Computed values

Crystal  Symmetry  Case  experiment  Method  Computed energy band gap [eV]
potassium iodide  -  slab model of the (001) surface, about 10 Å thick  -  r²SCAN+D4  4.76
potassium metal  No. 229  -  band gap 0 eV (bcc, a metal, no gap)  WC  0.00
orthorhombic zinc silicon nitride  -  -  -  DFT-HSE06  5.16
indium disilicate  No. 12  (110) face, 15.4 Å film  -  DFT (LDA)  2.43
ordered Al<sub>1.5</sub>In<sub>0.5</sub>S<sub>3</sub>  No. 146  -  -  DFT-PBEsol  2.15
GeO<sub>7</sub>ScSiY  No. 1  -  -  GW (G0W0@PBE)  6.57
O<sub>2</sub>PbSn  No. 129  -  -  PBE0@PBE  1.80
ordered Sc<sub>0.5</sub>In<sub>0.5</sub>N  No. 166  (10-10) face, 5.6 Å film  -  DFT (LDA)  0.00
boron nitride  No. 187  atomically thin sheet, 2 layers  BN (P-6m2): optical gap 5.83 eV (film, 1 layer, UV-vis absorption)  DFT-HSE06  5.74
AsGa<sub>4</sub>PSb<sub>2</sub>  No. 8  (010) face, 10.3 Å film  -  HSE06@PBE  1.19
ordered Zn<sub>0.5</sub>Cd<sub>0.5</sub>O  No. 115  -  -  DFT-HSE06  1.41
AuCuSb<sub>2</sub>  No. 164  (10-10) face, 14.8 Å film  -  DFT-PBEsol  0.00
HfPtSi2  Pmn21  (100) surface, 6.2 Å film  -  DFT-PBE  0.00
ordered Mg<sub>0.5</sub>Zn<sub>0.5</sub>O  No. 166  (10-10) face, 4.3 Å film  Mg0.5Zn0.5O (alloy, P63mc): band gap 4.5 eV (film)  DFT-PBEsol  0.89
1T-hafnium diselenide  No. 164  -  band gap 1.1 eV  r²SCAN+rVV10  0.55
Ag<sub>3</sub>Au  No. 194  (0001) face, 7.1 Å film  -  DFT (LDA)  0.00
cubic zinc(II) selenide  -  (110) face, 4.1 Å film  bulk ZnSe (sphalerite, F-43m): band gap 2.58 eV (at Γ)  DFT-HSE06  3.42
In4Al3GaO12  R3  -  -  PBE+D3  2.15
ordered CdS<sub>0.2</sub>Te<sub>0.8</sub>  No. 44  -  -  revTPSS  0.76
GeSeSnTe  No. 160  -  -  DFT-PBEsol  0.22
ZrSiN2F2  -  (010) film, about 7 Å thick (on the ordered crystal's own axes)  -  DFT-r2SCAN  3.15
PtS<sub>4</sub>Sn  No. 12  atomically thin sheet, 1 layer  -  r²SCAN+rVV10  1.43
Rb2CdHgF6  Fm-3m  -  -  RPBE  2.10
hcp platinum  -  (11-20) face, 9.7 Å film  bulk Pt (phase not stated): band gap 0 eV (a metal, no gap)  WC  0.00